Calculated properties

Formula  Space group  System  experiment  Functional  Remark  net magnetization [Bohr magnetons per atom]
hexagonal DyCu3B2  P6/mmm  -  -  DFT-HSE06  -  0.9
L10 NiFe  P4/mmm  +6.75% shear strain between [001] and [110]  unstrained Fe0.5Ni0.5 (alloy, Fm-3m): saturation moment per atom 1.65 μB (magnetisation)  HSE12s  -  2.0
monoclinic HfTiVSe6  Cm  +3% uniaxial strain along [010], other dimensions held  -  BEEF-vdW  -  0.1
orthorhombic MnFeSn  Pnma  -2.4% biaxial strain in the (001) plane  -  DFT-PBEsol  -  1.6
Mn4Co5  I4/mmm  +2.4% uniaxial strain along [100]  -  DFT-PBEsol  -  1.9
monoclinic C10H24N2NiO6  C2  at 2 GPa  -  rVV10  -  0.0
tetragonal MnZn  P4/mmm  on the lattice of MnAl  -  TPSS  -  1.5
L21 MnCo2Al  -  +1.6% biaxial strain in the (110) plane  unstrained MnCo2Al (Fm-3m): saturation moment per atom 0.99 μB (polycrystal, 5 K, SQUID magnetometry)  DFT-r2SCAN  -  1.0
tetragonal RuNi2Pt2Pd  P4/mmm  +1% biaxial strain in the (001) plane  -  WC  -  0.2
tetragonal YCo2As2  I4/mmm  -  -  DFT-HSE06  -  0.4
HoCsSe2  R-3m  -  -  DFT-HSE06  -  1.0
orthorhombic Ag2CuF4  Cmce  +1% biaxial strain in the (001) plane, other dimensions held  -  RS-DDH  -  0.1
tetragonal Ba3Co2O6  I4/mmm  -  -  DFT-PBEsol  -  0.6
tetragonal EuAgTeF  P4/nmm  -3% uniaxial strain along [110]  -  DFT-HSE06  -  1.8
Heusler GdAg2In  -  -  -  vdW-DF-cx+U+SOC  -  1.8
tetragonal NaLi2MoO4  I-42m  on the lattice of NaLi2CrO4  -  DFT-r2SCAN  -  0.1
tetragonal MgMn2Pt9  P4/mmm  -  -  DFT-PBEsol  -  0.7
cubic BaSrLaFeO6  F-43m  -  -  PBEsol+U  not the ground state  0.3
cubic FeIn4  Im-3m  -  -  MS-B86bl  -  0.4
Ti3Cr2C2N3  I4mm  at 4 GPa  -  DFT-r2SCAN  -  0.5
trigonal V2ReS4Se2  P3m1  on the lattice of Ta2ReS4Se2  -  rVV10  -  0.2
tetragonal ThMn2Si2  I4/mmm  spins up-up-down  -  DFT-PBEsol  -  0.2
monoclinic FeNi2S4  C2/m  -  -  DFT-r2SCAN  doubtful: it relaxed to a cell whose proportions differ from the given one's by over 8%  0.3
tetragonal iron arsenide  I4_1md  -  -  rev-vdW-DF2  -  0.7
monoclinic HNiOCl  Cm  spins parallel  -  M06-SX  -  0.5
CdNiC2O6  R-3  -  -  DFT-PBEsol  -  0.2
tetragonal Fe2WCSn  P4/mmm  -1% biaxial strain in the (001) plane  -  DFT-HSE06  -  0.8
orthorhombic FeInPb  Ima2  -  -  DFT-PBEsol  -  0.7
orthorhombic VFe2C  Pna2_1  -  -  DFT-r2SCAN  doubtful  0.9
tetragonal Ta3Fe2Au  P4/mmm  on the lattice of Zr3Fe2Au  -  DFT-HSE06  doubtful: the cell isn't fully relaxed  0.6
trigonal diiron nitride  P-31m  -  Fe2N (ζ, Pbcn): saturation moment per atom 0.033 μB (0 K)  DFT (LDA)  -  0.8
tetragonal oxygen  P4_2/mnm  at 2 GPa  -  LDA+SOC  -  1.0